Computed values

| crystal | space group | case | method | remark | result | lab value |
|---|---|---|---|---|---|---|
| CsSrBr3 | Pnma | - | the RPA on formation and cohesion (on r2SCAN's orbitals) | - | RPA-calculated E_form -2.32 eV/atom | - |
| orthorhombic NiPt | Pmma | - | r²SCAN | - | maximum on-site magnetic moment 1.00 Bohr magnetons; Js 0.60 T; abs(P(EF)) 65 %; ferromagnetic stabilization energy relative to the lowest competing magnetic order 43 meV per magnetic atom | Ni0.5Pt0.5 (alloy, Fm-3m): ordered moment = 0.28 μB (for Ni, magnetic diffuse neutron scattering), saturation moment per atom = 0.22 μB (average moment per atom) |
| orthorhombic AcGa₃Zr₅ | Immm | - | r²SCAN | - | E_f -0.4 eV/atom | - |
| trigonal MnO₇SeW | P3̄ | - | r2SCAN+U+rVV10 | - | cell volume per atom 12 Å³ per atom | - |
| Ag2NbO3 | Pma2 | - | r2SCAN+rVV10 | - | cell volume per atom 14 Å³ per atom | - |
| Ta3Fe2Si | C2/m | - | r²SCAN | - | calculated density 13.07 g/cm^3; E_hull (compound itself excluded from the hull) 20 meV/atom; E_coh 6.65 eV/atom; DOS at the Fermi level 0.51 per eV per atom | - |
| hexagonal Mn₂Mo | P6₃/mmc | - | r²SCAN | - | bulk modulus 107 GPa | - |
| Mo3B4O15 | Pm | (100) surface | r²SCAN | perhaps lowered by a distortion | specific surface energy 0.4 J/m^2 | - |
| HfMo2O6 | P21/c | - | r²SCAN | - | cell volume per atom 11 Å³ per atom | - |
| CsTlO2 | Fdd2 | - | r²SCAN | - | calculated Eg (direct) 1.29 eV | - |
| LiNiMnO4 | Imma | - | r2SCAN+U | - | bulk modulus 139 GPa | - |
| monoclinic BCoMnO₅ | P2₁/c | - | r2SCAN+U | - | calculated density 5.05 g/cm^3; E_hull (compound itself excluded from the hull) 57 meV/atom | - |
| orthorhombic N₄TiV₃ | Cmmm | no spin | r²SCAN | - | E_f -1.4 eV/atom | - |
| lammerite (Cu3(AsO4)2) | P21/c | - | the RPA on the spins' coupling (on r2SCAN+U's orbitals) | - | RPA ferromagnetic stabilization energy -7 meV per magnetic atom | - |
| Y2Mo3N6 | P-62m | - | r²SCAN | - | magnetic moment per atom 0.0 μB/atom | - |
| trigonal AlF₇Mn₂Na₆O₃ | P3m1 | - | r2SCAN+U | - | bulk modulus 67 GPa | - |
| La4Co3RhGe4 | P-42m | - | r²SCAN | - | cell volume per atom 21 Å³ per atom | - |
| monoclinic Cs₂H₈Mg₃ | C2/m | - | r²SCAN | - | cell volume per atom 17 Å³ per atom | - |
| orthorhombic MnP₂SZr | Pbcm | - | r2SCAN+rVV10 | the magnetic order is undecided | magnetic moment per atom 0.6 μB/atom | - |
| monoclinic GeLa₂MgO₆ | P2₁/c | (112̄) facet | r²SCAN | - | specific surface energy 1.3 J/m^2 | - |
| BaZrNbSe5 | C2/m | - | r²SCAN | the magnetic order is undecided | magnetic moment per atom 0.1 μB/atom | - |
| tetragonal Co₃Fe₅ | P4/mbm | - | r²SCAN | - | E_f -0.2 eV/atom | - |
| tetragonal Se₂TeZn₃ | I4̄m2 | (116) facet | r2SCAN+rVV10 | - | E_vac − E_VBM 5.7 eV | - |
| cubic magnesium selenide | Pm3̄n | - | r2SCAN+rVV10 | - | calculated density 2.67 g/cm^3; E_hull (compound itself excluded from the hull) 147 meV/atom; E_coh 3.58 eV/atom | MgSe (cubic): density = 4.2 g/cm³; MgSe (phase not stated): cohesive energy = 662 kJ/mol (heats of formation) |